How well do first-principles methods describe m = 4 monophosphate tungsten bronze W2O4(PO4)?

Volume: calculated: r2SCAN+rVV10 13.66 Å³/atom; r2SCAN+U 13.87 Å³/atom; r2SCAN 13.92 Å³/atom | expt.: 13.69 Å³/atom (diffraction)